DFT results

| formula | symmetry | system | expt. | method | remark | result |
|---|---|---|---|---|---|---|
| NiFeAs4 | R-3m, rhombohedral | Fe-site Co (Co_Fe), 1 in 4 | - | PET-OMat-S (machine-learned potential) | - | substitution energy E_sub -0.30 eV |
| ZnTe | - | - | band gap 2.39 eV (2 K) | DFT (PBEsol) | - | computed largest spacing between adjacent energy levels near the Fermi level 1.239 eV; computed energy gap between occupied and unoccupied states 1.239 eV |
| VMnO4 | P2_1/c, monoclinic | - | - | DFT (PBE) | - | magnetization M 0.67 μ_B/atom |
| WMoSe4 | P-6m2, hexagonal | - | Mo0.5W0.5Se2 (monolayer, P63/mmc): optical gap 1.65 eV (monolayer, 12 K, photoluminescence) | HSE06@PBE | - | computed largest spacing between adjacent energy levels near the Fermi level 1.247 eV; computed energy gap between occupied and unoccupied states 1.247 eV |
| TiSi | Cmmm, orthorhombic | - | - | DFT-LDA | - | density of electronic states g(E) within roughly 0.2 eV on either side of the Fermi level 0.603 states/eV per atom |
| MnSb4 | - | (110) film, about 8 Å thick, with Bi for the outermost Sb | - | LDA (VWN) | - | magnetization M 0.69 μ_B/atom |
| GeMgSSe | Pmm2 | Cu substituting for Ge, 1 in 8 | - | DFT (PBE) | - | lattice parameter a 3.852 Å; cell length b 5.384 Å; unit-cell edge length c 3.949 Å; mean distance between the dopant and its 6 nearest neighbours 2.789 Å; volume change per atom -1.400 % |
| PtCoGeSi | Pmc2_1, orthorhombic | - | - | r²SCAN+rVV10 | - | density of electronic states g(E) within roughly 0.2 eV on either side of the Fermi level 0.201 states/eV per atom |
| RuTiSn2Ba4O12 | I4/mmm, tetragonal | - | - | DFT (PBEsol) | - | energy of mixing ΔE_mix (reference states: Ba2SnTiO6 and Ba2SnRuO6, both in space group P4/mmm) -2.602 meV atom⁻¹ |
| TiHfPbSrO6 | Pmmm, orthorhombic | - | - | r2SCAN meta-GGA | - | hole effective mass m_h* harmonically averaged over directions 0.507 m_e |
| In2AgLi2 | R3m, rhombohedral | neutral antisite Li on the In sublattice (Li_In) (next to 4 Ag, 3 In and 7 Li), 35-atom cell | - | r2SCAN meta-GGA | - | density of electronic states g(E) within roughly 0.4 eV on either side of the Fermi level 0.222 states/eV per atom |
| Janus PtSSe | P3m1 | sheet, 2 layers | - | PBE+D3(BJ) | doubtful | conduction band minimum below the vacuum level 5.32 eV |